PBE predicts that CSi3 (11-20) [P3m1] (6.8 Å slab) has a calculated band-gap energy of 0.19 eV. RPBE gives FeRu [P4/mmm] (remark: doubtful) a calculated band-gap energy of 0.00 eV. rev-vdW-DF2 predicts that PbSi2 (11-20) [P3m1] (6.3 Å slab) has a calculated band-gap energy of 0.00 eV. HSE06@PBE gives matlockite-type BaFCl [P4/nmm] a calculated band-gap energy of 6.87 eV. HSE06@PBE gives a (001) film of MgO (magnesia) (film thickness ~8 Å) a calculated band-gap energy of 5.16 eV. PBE+D3(BJ) predicts that a sheet of ordered MnSe0.75Te0.25 [Amm2] (2-layer stack) has a calculated band-gap energy of 0.00 eV. GLLB-SC gives the (100) surface of β-Ga2O3 [C2/m] (11.9 Å film) a calculated band-gap energy of 4.60 eV. When bulk Ga2O3 (β, C2/m) is measured, the optical gap is 4.7 eV (single crystal, (100) face, UV transmission). revPBE+D3(BJ) predicts that AgF (silver monofluoride) [Pm-3m] has a calculated band-gap energy of 0.00 eV. In experiments on AgF (phase not stated), the band gap is 2.8 eV (single crystal, indirect). PBE0@PBE predicts that LiBC (lithium borocarbide) [P63/mmc] has a calculated band-gap energy of 2.23 eV. HSE06@PBE gives fluorite-type magnesium difluoride a calculated band-gap energy of 8.39 eV. When MgF2 (P42/mnm) is measured, the band gap is 12.2 eV. PBE0@PBE predicts that a sheet of SnBiSbS4 [R3m] (2-layer stack) has a calculated band-gap energy of 1.58 eV. HSE06 gives Cd4Zn3HgSe8 [Cm] a calculated band-gap energy of 1.39 eV. r2SCAN gives the (11-20) surface of Ba2N [R-3m] (7.9 Å film) a calculated band-gap energy of 0.00 eV. Experiment gives bulk Ba2N (R-3m) a band gap of 0 eV (metallic, no gap). LDA predicts that YLuN2 (110) [P4/mmm] (7.1 Å slab) (remark: doubtful: the gap is so narrow that the bands may be crossed or inverted) has a calculated band-gap energy of 0.14 eV. HSE06 predicts that BaSrHf2O6 [P4/mmm] has a calculated band-gap energy of 5.13 eV. HSE06@PBE predicts that wurtzite zinc(II) selenide (10-10) (3.5 Å slab) has a calculated band-gap energy of 3.30 eV. Experiment gives bulk ZnSe (wurtzite, P63mc) a band gap of 2.8 eV. HSE06@PBE gives otavite (CdCO3) [R-3c] a calculated band-gap energy of 4.66 eV. revPBE gives beta-elemental tin (100) (11.9 Å slab) a calculated band-gap energy of 0.00 eV. In the lab, bulk Sn (I41/amd) shows a band gap of 0 eV (a metal, no gap). PBE predicts that Sr2AuC (001) [Cmcm] (5.0 Å slab) has a calculated band-gap energy of 0.00 eV. HSE06@PBE gives BTaO4 (110) [I41/amd] (13.2 Å slab) a calculated band-gap energy of 5.34 eV. HSE06@PBE gives the (001) surface of CaI2 [Pnnm] (11.4 Å film) a calculated band-gap energy of 4.67 eV. Experiment gives bulk CaI2 (P-3m1) a band gap of 6.0 eV. PBEsol gives the (11-20) surface of Mg2SSe [R-3m] (3.8 Å film) a calculated band-gap energy of 1.84 eV. HSE06 gives YInScAlN4 [Cm] a calculated band-gap energy of 2.76 eV. LDA predicts that ilmenite-type sodium bismuthate(V) has a calculated band-gap energy of 1.18 eV. Experiment gives it a band gap of 2.6 eV. LDA predicts that a (110) film of CsCl (about 8 Å thick, with Rb for the outermost Cs) has a calculated band-gap energy of 4.15 eV. LAK gives the (100) surface of In3Ga2As5 [I-4m2] (4.3 Å film) a calculated band-gap energy of 1.45 eV. PBEsol0 predicts that HfZr2Sn3N8 [C2/m] has a calculated band-gap energy of 1.82 eV. HSE06 gives InGa2PAs2 (11-20) [P3m1] (4.0 Å slab) a calculated band-gap energy of 2.39 eV. PBE gives chalcopyrite silver indium diselenide (110) (10.9 Å slab) a calculated band-gap energy of 0.91 eV. Experimentally, bulk AgInSe2 (I-42d) has a band gap of 1.2 eV (powder, optical band gap). AM05 gives ordered Ge0.4Si0.6 (001) [C2/m] (10.6-Å-thick slab passivated with hydrogen) a calculated band-gap energy of 1.27 eV. revTPSS predicts that HfSnO4 [P21/m] has a calculated band-gap energy of 2.73 eV. PBE predicts that the (001) surface of α-cristobalite SiO2 [P43212] (7.0 Å film) has a calculated band-gap energy of 4.00 eV. Experiment gives bulk SiO2 (phase not stated) a band gap of 9.0 eV (300 K).